First-principles data

With DFT-r2SCAN, we obtain for Sc5ZrIn4 (space group P4/mmm, no. 123) a G-modulus of 41.5 GPa, a Young's modulus (Y) of 105 GPa, a Poisson's ratio of 0.26, a ρ of 5.69 g/cm3, an inverse volume compressibility of 72.8 GPa and an A^U of 1.1.

With r2SCAN+rVV10, we obtain for Nb3VTe6 (space group P6_322, no. 182) a G-modulus of 49.0 GPa, a Young's modulus (Y) of 118 GPa, a Poisson's ratio of 0.20, a ρ of 7.37 g/cm3, an inverse volume compressibility of 65.4 GPa and an A^U of 0.24.

With DFT-r2SCAN, we obtain for Sc3Mg13 (space group Amm2, no. 38) a G-modulus of 19.8 GPa, a Young's modulus (Y) of 51.6 GPa, a Poisson's ratio of 0.30, a ρ of 2.05 g/cm3, an inverse volume compressibility of 43.5 GPa and an A^U of 6.8.

Calculations on La21Mn8C12Bi7 (space group Fm-3m, no. 225) with DFT-r2SCAN yield a G-modulus of 39.2 GPa, a Young's modulus (Y) of 94.9 GPa, a Poisson's ratio of 0.21, a ρ of 7.01 g/cm3, an inverse volume compressibility of 54.8 GPa and an A^U of 0.00.

Calculations on alpha-LaC2 with DFT-r2SCAN yield a G-modulus of 38.6 GPa, a Young's modulus (Y) of 102 GPa, a Poisson's ratio of 0.32, a ρ of 5.26 g/cm3, an inverse volume compressibility of 93.3 GPa and an A^U of 5.0. Measurements on it find a density of 5290 kg/m³ (CaC2 type) and a bulk modulus of 76.3 GPa (tetragonal CaC2-type, 300 K, synchrotron powder XRD in diamond anvil cell).

Calculations on VPtSi (space group Pnma, no. 62) with DFT-r2SCAN yield a G-modulus of 102 GPa, a Young's modulus (Y) of 257 GPa, a Poisson's ratio of 0.27, a ρ of 10.5 g/cm3, an inverse volume compressibility of 181 GPa and an A^U of 0.16.

With DFT-r2SCAN, we obtain for BaAlSi5O2N7 (space group P1, no. 1) a G-modulus of 93.5 GPa, a Young's modulus (Y) of 236 GPa, a Poisson's ratio of 0.26, a ρ of 3.69 g/cm3, an inverse volume compressibility of 161 GPa and an A^U of 0.49.

Calculations on half-Heusler TiPdSn with DFT-r2SCAN yield a G-modulus of 53.2 GPa, a Young's modulus (Y) of 141 GPa, a Poisson's ratio of 0.32, a ρ of 7.72 g/cm3, an inverse volume compressibility of 132 GPa and an A^U of 0.22.

Calculations on AgCuF4 (space group I4/mcm, no. 140) with DFT-r2SCAN yield a G-modulus of 18.5 GPa, a Young's modulus (Y) of 50.5 GPa, a Poisson's ratio of 0.37, a ρ of 5.40 g/cm3, an inverse volume compressibility of 62.8 GPa and an A^U of 0.48.

With DFT-r2SCAN, we obtain for LaMg2Ni9 (space group R-3m, no. 166) a G-modulus of 64.9 GPa, a Young's modulus (Y) of 169 GPa, a Poisson's ratio of 0.30, a ρ of 7.39 g/cm3, an inverse volume compressibility of 140 GPa and an A^U of 0.21. As measured, it has a density of 7.11 g/cm³.

Calculations on Hf2N2Te (space group Immm, no. 71) with DFT-r2SCAN yield a G-modulus of 58.8 GPa, a Young's modulus (Y) of 152 GPa, a Poisson's ratio of 0.29, a ρ of 8.90 g/cm3, an inverse volume compressibility of 122 GPa and an A^U of 2.1.

Calculations on Ti4InC2S (space group P-6m2) with DFT-r2SCAN yield a G-modulus of 121 GPa, a Young's modulus (Y) of 288 GPa, a Poisson's ratio of 0.19, a ρ of 5.47 g/cm3, an inverse volume compressibility of 156 GPa and an A^U of 0.01.

With r2SCAN+U, we obtain for FeScIrO6 (space group P-31c, no. 163) a G-modulus of 87.0 GPa, a Young's modulus (Y) of 225 GPa, a Poisson's ratio of 0.29, a ρ of 6.61 g/cm3, an inverse volume compressibility of 176 GPa and an A^U of 0.40.

With DFT-r2SCAN, we obtain for Y6GeAs5 (space group C2/m, no. 12) a G-modulus of 46.0 GPa, a Young's modulus (Y) of 116 GPa, a Poisson's ratio of 0.26, a ρ of 5.47 g/cm3, an inverse volume compressibility of 79.3 GPa and an A^U of 0.93.

With DFT-r2SCAN, we obtain for CrFeAs (space group F-43m, no. 216) a G-modulus of 49.6 GPa, a Young's modulus (Y) of 122 GPa, a Poisson's ratio of 0.23, a ρ of 6.67 g/cm3, an inverse volume compressibility of 74.7 GPa and an A^U of 0.09.

With DFT-r2SCAN, we obtain for BaZn2AlGe (space group I4mm) a G-modulus of 38.2 GPa, a Young's modulus (Y) of 93.4 GPa, a Poisson's ratio of 0.22, a ρ of 5.55 g/cm3, an inverse volume compressibility of 56.0 GPa and an A^U of 0.41.